When the (3 1 0) facet of sulvanite-type copper tantalum sulfide is calculated with r2SCAN (remark: may be polar), the surface energy γ is 0.69 J m⁻².

When Ba5Sr2O5(O2)2 (I4/mmm) is calculated with TASK, the calculated TASK band gap indirectness (E_dir − E_g) is 0.39 eV.

When the (0 0 1) facet of CaHg2Cd2O4(OH)F (C2/m) is calculated with r2SCAN+rVV10, the semi-local DFT ionization potential (IP) is 6.73 eV and the χ (semilocal DFT) is 5.29 eV.

When L12 Cu3Au is calculated with r2SCAN, the magnetic moment per atom is 0.00 μB per atom.

We ran r2SCAN on LiSr7Ir16O48 (Cm) and found that its shear modulus μ is 37 GPa and its Young modulus is 98 GPa.

When Ca7CuZn8O16 (Pmn21) is calculated with PBEsol, the calculated density is 4.98 g/cm³ and the E_compound − E_competing phases is 67 meV/atom.

We ran r2SCAN on Mg8Ni3CdSb3Te6 (P3m1) and found that its heat of formation is -0.70 eV per atom.

We ran r2SCAN+rVV10 on tungsten dinitride (Fd-3m) and found that its mean atomic volume is 25.6 Å³/atom. When WN2 (R-3m) is measured, the volume is 13.18 Å³/atom (diffraction).

We ran r2SCAN on Hf9Ta7N24 (R-3) and found that its magnetic moment per atom is 0.00 μB per atom.

We ran r2SCAN on KTi6Ru6Al2Bi2 (P-4m2) and found that its magnetic moment per atom is 0.00 μB per atom.

When Ta4Nb12C15 (P3m1) is calculated with r2SCAN, the heat of formation is -0.65 eV per atom.

We ran PBEsol on the (100) surface of AlSF (P42/mmc) and found that its surface energy γ is 0.76 J m⁻².

When Bi2MnS4 (C2/m) is calculated with r2SCAN+rVV10, the K_0 is 42 GPa.

When the (001) surface of TaCo4Ga3 (Pmmn) is calculated with RPBE (remark: on (001), O next to Ga, H to Co), the DFT-RPBE H2O dissociation barrier starting from the gas-phase molecule is 0.93 eV and the E_TS for H2O dissociation in RPBE is 0.93 eV.

We ran r2SCAN+U+rVV10 on Ni5Mo7O26 (P2) and found that its calculated density is 5.12 g/cm³.

We ran r2SCAN on AgAl5S8 (F-43m) and found that its calculated density is 3.20 g/cm³, its E_compound − E_competing phases is 27 meV/atom and its cohesive energy (E_coh) is 4.30 eV per atom. Experimentally, Ag0.5Al2.5S4 (alloy, spinel, Fd-3m) has a density of 3.26 g/cm³ (X-ray density).

When Ni(NO3)2 (P-1) is calculated with r2SCAN+U+rVV10, the heat of formation is -0.56 eV per atom. Experiment gives Ni(NO3)2 (phase not stated) a formation enthalpy of -99.2 kcal/mol (298 K).

We ran r2SCAN+rVV10 on NaBa6Nb(BO3)6 (R-3) and found that its K_0 is 69 GPa.

When Cs2SiTe3 (P42/m) is calculated with HSE06, the calculated band gap is 1.85 eV.

When ZnSc2Se4 (P63mc) is calculated with r2SCAN+rVV10, the heat of formation is -1.62 eV per atom.

When chromium niobate (I41md) is calculated with r2SCAN+U, the shear modulus μ is 107 GPa and the Young modulus is 277 GPa. Experimentally, CrNbO4 (alloy, P42/mnm) has a shear modulus of 100 GPa and a Young's modulus of 253 GPa.

When Sr4ThC9 (Im-3m) is calculated with HSE06, the calculated band gap is 0.64 eV.

We ran r2SCAN on the (0 1 0) facet of Sc2Rh3Al9 (C2/c) and found that its surface energy γ is 1.67 J m⁻².

We ran the study of doping limits (r2SCAN+rVV10, against HSE06's band edges) on InAsS3 (Cmc21) and found that its n-type doping limit below the CBM is 0.52 eV and its p-type doping limit above the VBM is 0.15 eV.